First-principles data

We ran CHGNet 0.3.0 (machine-learned potential) on D1a WNi4 (+1% axial strain in the [100] direction) and found that its mean atomic volume is 11.7 Å³/atom. In the lab, unstrained WNi4 (I4/m) shows a volume of 11.67 Å³/atom (diffraction).
We ran PET-OMAD-S (machine-learned potential) on GaAl2N3 (P-3m1) and found that its orientation-averaged phonon thermal conductivity at 300 K is 17.08 W/(m K), its κL perpendicular to c at 300 K is 18.31 W/(m K), its c-axis lattice thermal conductivity at 300 K is 14.63 W/(m K) and its lattice thermal conductivity (κxx + κyy + κzz)/3 at 300 K with one isotope per element is 17.21 W/(m K).
We ran MACE-MPA-0 (machine-learned potential) on LaCo2Ga2 (I4/mmm) and found that its mean atomic volume is 17.8 Å³/atom.
When NbVMoO8 (Cm) is calculated with MACE-MPA-0 (machine-learned potential), the mean atomic volume is 14.3 Å³/atom.
When W3MoRu2 (Cmmm) is calculated with DFT (r2SCAN), the mean atomic volume is 15.2 Å³/atom.
We ran r2SCAN+rVV10 on TiMn2S6 (P-3m1) and found that its magnetic moment is 0.67 Bohr magnetons per atom.
We ran r2SCAN+D3(BJ) on ordered Ba0.375Sr0.625Si2 (Pm) and found that its effective mass of electrons is 0.37 m0.
We ran PET-OMat-S (machine-learned potential) on Hf2ZnNi3Al2 (P-4m2) and found that its mean atomic volume is 14.5 Å³/atom.
We ran MACE-MPA-0+D3(BJ) (machine-learned potential) on In2Al5As6Sb (R3m) (remark: without LO-TO splitting) and found that its highest optical phonon frequency at Γ is 358 1/cm.
We ran optB88-vdW on BN (boron nitride) (F-43m) (+1.2% axial strain in the [001] direction) and found that its computed min. direct gap is 8.757 eV. In the lab, BN (hexagonal (h-BN), P63/mmc) shows a smallest direct gap of 6.4 eV (film, 300 K, photocurrent spectroscopy).
When W2Mo2S7Se (P3m1) (+1.5% biaxial strain parallel to (0001)) is calculated with GFN1-xTB (tight binding) (remark: doubtful: it relaxed to a cell whose proportions differ from the given one's by over 8%), the min. optical phonon freq. at Γ (imag. as negative) is 14.06 1/cm.
When NaSe (sodium diselenide) (P-62m) is calculated with TASK, the electronic density of states near the Fermi level (within about 0.4 eV) is 0.356 states/eV per atom.